Calculations on C12H11Cl2MnN5O in No. 9 with r2SCAN+rVV10 yield a valence band edge splitting ΔEv between spin channels of 1.33 eV and a CBM offset between the two spin channels of 0.15 eV.

With DFT (r2SCAN), we obtain for Ca4RhGa3 in No. 25 a compression modulus of 42 GPa.

With DFT (r2SCAN), we obtain for CaAgSi2 in No. 62 a ħω_p of 3.45 eV, a Fermi-surface rms average of vF of 5.67 ×10⁵ m/s, a ρ0 × λ of 25.1 ×10⁻¹⁶ Ω m², a plasma frequency along the direction where it is lowest of 2.44 eV, a ħω_p (max) of 4.32 eV and a resistivity–mean free path product along the best axis of 17.0 ×10⁻¹⁶ Ω m².

With DFT (r2SCAN), we obtain for Sr2Ni3PtGe4 in No. 115 a N(EF) with SOC of 0.53 per eV per atom.

Calculations on Ba2RhPtGe in No. 129 with DFT (r2SCAN) yield a ħω_p of 2.34 eV, a Fermi-surface rms average of vF of 4.14 ×10⁵ m/s, a ρ0 × λ of 38.6 ×10⁻¹⁶ Ω m², a plasma frequency along the direction where it is lowest of 1.14 eV, a ħω_p (max) of 2.75 eV and a resistivity–mean free path product along the best axis of 28.0 ×10⁻¹⁶ Ω m².

Calculations on Cs2U3HfO12 in R-3m with r2SCAN shifted to the HSE06 gap+SOC yield a zero-frequency electronic refractive index of 1.96, a high-frequency relative permittivity of 3.84, a refractive index at a wavelength of 589 nm of 2.02, a double refraction at long wavelengths of 0.003, a refractive-index anisotropy at 589 nm of 0.015 and an Abbe number of 22.

With DFT (r2SCAN), we obtain for big-cube Zr4Cu2O an average QTAIM atomic volume of Zr of 16.6 Å^3, an average QTAIM atomic volume of Cu of 19.2 Å^3 and an average QTAIM atomic volume of O of 10.5 Å^3.

With r2SCAN+U, we obtain for FeAlF6 in No. 163 a number of 3d electrons per iron atom in filled states of 5.5, a band center ε_3d − E_VBM of occupied Fe states of -4.79 eV, a number of 3p electrons per aluminum atom in filled states of 0.5, a band center ε_3p − E_VBM of occupied Al states of -3.28 eV, a number of 2p electrons per fluorine atom in filled states of 5.7 and a band center ε_2p − E_VBM of occupied F states of -1.91 eV.

Experimentally, C14H10 (P21) has a volume of 10.09 Å³/atom (diffraction). With r2SCAN+rVV10, we obtain for phenanthrene (C14H10) a cell volume per atom of 9.4 Å^3/atom.

Calculations on the 193Ir Mössbauer effect in LaIrPdGe2 in No. 129 with DFT (r2SCAN) yield an Ir Mössbauer isomer shift with respect to iridium metal of -0.53 mm/s.

With DFT (r2SCAN), we obtain for ScPd4Al3 in No. 166 a G of 44.7 GPa, an E of 122 GPa, a ν of 0.36, a density of 7.58 g/cm^3, a bulk modulus (K) of 149 GPa and a universal anisotropy index (5G_V/GR + KV/KR − 6) of 1.3.

Calculations on RuIrF6 in P312 with r2SCAN shifted to the HSE06 gap yield a zero-frequency electronic refractive index of 2.07, a high-frequency relative permittivity of 4.28, a refractive index at a wavelength of 589 nm of 2.25, a double refraction at long wavelengths of 0.081, a refractive-index anisotropy at 589 nm of 0.101 and a direct absorption edge (α = 1 μm⁻¹) of 2.46 eV.

Calculations on LaPtGa2 in No. 63 with DFT (r2SCAN) yield a ħω_p (intraband, unscreened) of 3.19 eV, a lowest of the three principal unscreened plasma energies of 2.64 eV, a lowest plasmon energy of 13.34 eV, a localised surface plasmon Q factor (−ε1/ε2) for 633 nm light of 0.09, a solar absorptance of an opaque sample of 43 % and a T_lum (film thickness 10 nm) of 33 %.

Calculations on BaMnFeAs2 in No. 119 with DFT (r2SCAN) yield an E_f of -0.80 eV/atom.

Calculations on Nb4Pd4Pt3 in No. 12 with DFT (r2SCAN) yield a PDOS(EF) of niobium 4d orbitals per eV per atom of Nb of 0.85, a PDOS(EF) of palladium 4d orbitals per eV per atom of Pd of 0.22 and a PDOS(EF) of platinum 5d orbitals per eV per atom of Pt of 0.28.

Calculations on Sr2CrPd3As4 in No. 115 with DFT (r2SCAN) (remark: metallic, and in good metals electrons carry most of the heat) yield a B/G of 3.10, a P-wave velocity VP of 4.22 km/s, a shear sound velocity of 2.01 km/s, an average sound velocity of 2.26 km/s, a Debye characteristic temperature of 247 K and a lower limit of lattice thermal conductivity of 0.62 W m⁻¹ K⁻¹.

Calculations on Fe2Al3Si in Fd-3m with DFT (r2SCAN) yield a net magnetization of 0.00 Bohr magnetons per atom.

With DFT (r2SCAN), we obtain for Ba2PtIn in No. 38 a density of states at the Fermi level of 0.87 per eV per atom.

Calculations on CaYRh2 in No. 225 with DFT (r2SCAN) yield an ε2^inter(0.5 eV) of 28, an ε2^inter(0.75 eV) of 30, an ε2^inter(1 eV) of 35, an ε2^inter(1.25 eV) of 21, an ε2^inter(1.5 eV) of 13 and an ε2^inter(2 eV) of 8.7.

With DFT (r2SCAN), we obtain for In3GaSn3 in No. 2 an average Bader charge of In of 0.14 e, an average Bader charge of Ga of -0.08 e and an average Bader charge of Sn of -0.11 e.

Calculations on Ca2RuIr3Ga4 in P-4m2 with DFT (r2SCAN) yield a reflectance at 450 nm of 57 %, a reflectance at 550 nm of 60 %, a reflectance at 633 nm of 63 % and a reflectance at 650 nm of 63 %.

With hybrid DFT (HSE06), we obtain for RbPSe3 in No. 152 a calculated bandgap energy of 1.92 eV.

With DFT (r2SCAN), we obtain for ScAg3Zn8 in No. 156 a volume-normalized absorption cross section of a small nanosphere in water (400–700 nm) of 14 μm²/μm³ and a volume-normalized absorption cross section of a small nanosphere in water (700–1350 nm) of 3.7 μm²/μm³.

With DFT (r2SCAN), we obtain for Mo2FeB2 in Immm a PDOS(EF) of molybdenum 4d orbitals per eV per atom of Mo of 0.51, a PDOS(EF) of iron 3d orbitals per eV per atom of Fe of 0.73 and a PDOS(EF) of boron 2p orbitals per eV per atom of B of 0.074.

Calculations on YbNiC2 in Amm2 with DFT (r2SCAN) yield a cell volume per atom of 11.9 Å^3/atom.

Calculations on Gd6NpO12 in No. 148 with r2SCAN+U yield a saturation magnetization of 0.042 T.

With hybrid DFT (HSE06), we obtain for Sm3AuO6 in No. 2 (remark: 4f levels left out) a calculated smallest direct band-gap energy Eg,dir of 3.49 eV, a calculated SOC-corrected band gap of 3.45 eV and a calculated direct gap Eg,dir with spin-orbit coupling included of 3.49 eV.

Calculations on CaIrIn4 in No. 63 with DFT (r2SCAN) yield a CIELAB lightness of 82, a color coordinate a* of 0.00, a CIELAB b* of 2 and a chroma in the CIE L*a*b* colour space of 2.

Calculations on Sr4Pt3Ge in No. 25 with DFT (r2SCAN) yield a ρλ along the worst axis of 109 ×10⁻¹⁶ Ω m².

Calculations on CuPdScO4 in No. 74 with DFT (r2SCAN) yield a C44 of 48.2 GPa, a C55 of 56.6 GPa and a C66 of 46.3 GPa.

With DFT (r2SCAN), we obtain for RhZn2 in No. 63 a ρλ along the worst axis of 21.9 ×10⁻¹⁶ Ω m².

With r2SCAN+U, we obtain for KVOF3 in Pnma an average QTAIM atomic volume of K of 19.1 Å^3, an average QTAIM atomic volume of V of 7.3 Å^3, an average QTAIM atomic volume of O of 18.8 Å^3 and an average QTAIM atomic volume of F of 14.0 Å^3.